First-principles data

We ran PBEsol on a sheet of GeSb2SeTe3 (remark: doubtful: the k-points may have missed a band edge, or a crossing of bands) and found that its IP is 4.99 eV.

When Ge$_3$Si (P$\bar{4}$m2) (+1% uniaxial strain along [001]) is calculated with PBEsol, the lowest optical phonon frequency at Γ (imaginary shown as negative) is 82.00 cm-1.

We ran PBEsol on Cs$_2$SnGeBr$_6$ (P4/m) (remark: doubtful: the gap is so narrow that the bands may be inverted) and found that its direction-averaged hole mass m$_h$ (harmonic mean) is 0.030 m_0.

When W$_2$NbCN$_2$ (Pm) is calculated with MS2, the density of electronic states g(E) within roughly 0.2 eV on either side of the Fermi level is 0.341 states/eV per atom.

We ran PBEsol on AgLiSe (P4/mmm) and found that its volume is 23.0 Å³ per atom.

When BaTaO3 (Pm-3m) (-1% biaxial strain in the (111) plane) is calculated with r²SCAN, the density of electronic states g(E) within roughly 0.2 eV on either side of the Fermi level is 0.229 states/eV per atom, the strain energy per atom is 2.911 meV per atom and the avg. in-plane stress (+ = tension) is -3.187 GPa.

When half-Heusler ZrNiSn (F-43m) (+2% biaxial strain in the (001) plane) is calculated with PET-MAD-S 1.6 (machine-learned potential), the strain energy per atom is 11.63 meV per atom and the avg. in-plane stress (+ = tension) is 4.783 GPa.

When In2Ga2SbAs3 (R3m) is calculated with PBE, the volume is 28.4 Å³ per atom.

When Sr$_2$TiMnO$_6$ (Fm$\bar{3}$m) is calculated with mBJ, the magnetization M is 0.30 μB/atom.

When LaZrC4 (C2/m) is calculated with PBEsol, the density of states at the Fermi level is 0.254 states/eV per atom.

When Ta$_2$Hf$_3$Si (P6$_3$/mmc) is calculated with MS2 (remark: doubtful: it includes the strain energy of another functional's geometry), the heat of formation is 0.10 eV/atom.

When B2 CoAl (Pm-3m) is calculated with PBE, the density of electronic states g(E) within roughly 0.2 eV on either side of the Fermi level is 0.434 states/eV per atom and the ⟨v$_F$⟩ is 3.111 10⁵ m/s.

We ran revPBE on Cs$_2$ZnS$_2$ (Ibam) and found that its volume is 35.1 Å³ per atom.

When AlPO4 (P3221) is measured, a = 4.92, c = 10.91 Å (berlinite) and the density is 2.56 g/cm³ (trigonal, single crystal, 298 K). When berlinite AlPO$_4$ (P3$_2$21) is calculated with PBE, the a-axis length is 5.058 Å, the unit-cell parameter c is 11.18 Å, the ρ$_{calc}$ is 2.453 g/cm3, the average nearest-neighbor distance ⟨d$_{NN}$⟩ is 1.585 Å, the minimum first-shell distance around O is 1.549 Å and the longest O–neighbour distance in the first coordination sphere is 1.551 Å.

When Hg4SeTe3 (P-4m2) is calculated with PBEsol+D3(BJ) (remark: doubtful: it includes the strain energy of another functional's geometry), the heat of formation is -0.09 eV/atom.

When Al (Fm-3m) is measured, the C44 is 28.4 GPa (fcc, single crystal, 298 K), the Poisson's ratio is 0.33 (cast), the longitudinal speed of sound is 6.42 km/s (polycrystal, 295 K), the transverse speed of sound is 3140 m/s and the Debye temperature is 398 K (calorimetric, fitted to heat capacity curve). When fcc Al is calculated with r²SCAN, the elastic stiffness c44 is 48.22 GPa, the polycrystalline Poisson's ratio ν (Hill average) is 0.295, the longitudinal wave velocity of the polycrystalline aggregate is 7.334 km/s, the polycrystalline shear wave velocity is 3.954 km/s and the elastic-constant Debye temperature T$_D$ is 522.3 K.